DFT results

1. PtAg4Sn (C2/m): HSE06 calculated VBM–CBM gap 0.00 eV
2. ordered MnSe0.125Te0.875 (P3m1), lattice parameters set to Zn8SeTe7 values: TASK calculated VBM–CBM gap 0.90 eV
3. SnHfO4 (Cmmm): N12-SX calculated VBM–CBM gap 4.37 eV
4. Mg2Al2Se5 (P-3m1): HSEsol calculated VBM–CBM gap 2.13 eV
5. ordered Ga0.25In0.75As0.5P0.25Sb0.25 (Pm): LDA calculated VBM–CBM gap 0.00 eV
6. ordered SnS0.4Se0.4Te0.2 (R3m): HSE06 calculated VBM–CBM gap 0.35 eV
7. SiWO5 (Amm2): HLE17 calculated VBM–CBM gap 0.00 eV
8. CsLaO2 (P63/mmc): HSE06 calculated VBM–CBM gap 4.26 eV
9. HgSrBaSb2 (Cmc21): PBEsol (remark: doubtful: the gap is so narrow that the bands may be crossed or inverted) calculated VBM–CBM gap 0.12 eV
10. HfSSe (P3m1), -4.5% biaxial strain in the (0001) plane, other dimensions held: HSE06+D3(BJ) calculated VBM–CBM gap 0.59 eV
11. Ba2H3Br (P-3m1), +4.5% shear strain between [11-20] and [1-100]: evGW@r2SCAN calculated VBM–CBM gap 4.59 eV
12. CdAg2SiTe4 (I-42m): PBEsol calculated VBM–CBM gap 0.23 eV
13. AgLiPd2Zr2 (Amm2): r2SCAN+SOC calculated VBM–CBM gap 0.00 eV
14. Mo3S3Se2Te (Cm), -1.5% (001) biaxial strain: HSE06+D3(BJ) calculated VBM–CBM gap 1.18 eV
15. AlCu2Ca (P63/mmc), lattice parameters set to BaCu2Al values: WC calculated VBM–CBM gap 0.00 eV
16. ordered AlAs0.5Sb0.5 (P3m1), -2.4% (10-10) biaxial strain: GW (G0W0 from PBE) calculated VBM–CBM gap 0.92 eV
17. TaKSe2 (P-6m2): TASK calculated VBM–CBM gap 1.02 eV
18. YLu5O9 (P3m1), lattice parameters set to La5YO9 values: DD-r2SCANH calculated VBM–CBM gap 5.29 eV
19. Au2Sr (Fd-3m), lattice parameters set to SrPd2 values: r²SCAN calculated VBM–CBM gap 0.00 eV
20. NbCrSr2O6 (C2/m): HSE06 (remark: not the ground state) calculated VBM–CBM gap 3.30 eV; vs measured: NbCrSr2O6 (Fm-3m): band gap = 2.36 eV (diffuse reflectance)
21. stannite-type InMn2CuSe4 (I-42m): B3LYP calculated VBM–CBM gap 2.08 eV
22. ordered Mg0.25Hg0.5Zn0.25Se (R3m): PBEsol calculated VBM–CBM gap 0.00 eV
23. ordered Cd0.25Hg0.5Zn0.25S (Cm), ε_[100] = -0.5%, uniaxial: evGW@r2SCAN calculated VBM–CBM gap 1.39 eV
24. Ni6SnSb (P-6m2): r2SCAN+rVV10 calculated VBM–CBM gap 0.00 eV
25. H6O2ICl (R3m): PBEsol+D3(BJ) calculated VBM–CBM gap 4.65 eV
26. ordered Ga0.5Al0.5Sb (Pmm2): HSE06 calculated VBM–CBM gap 1.28 eV
27. ordered Ca2AsBr0.5I0.5 (R-3m), [11-20]–[1-100] shear strain: +1.5%: r²SCAN calculated VBM–CBM gap 1.81 eV
28. ZnCs4Sb2 (R-3m), lattice parameters set to Fr4ZnSb2 values: r2SCAN+SOC calculated VBM–CBM gap 1.12 eV
29. PbGaO3 (P-31m): PBEsol calculated VBM–CBM gap 0.00 eV
30. RhZnScO4 (Imma), (100) in-plane biaxial strain of +1.5%, no out-of-plane cell relaxation: evGW0@r2SCAN calculated VBM–CBM gap 2.38 eV
31. AlCuNi (Imm2), lattice parameters set to PtCuAl values: optB86b-vdW calculated VBM–CBM gap 0.00 eV
32. cubic tetranickel nitride, -2.4% (001) biaxial strain: PBEsol calculated VBM–CBM gap 0.00 eV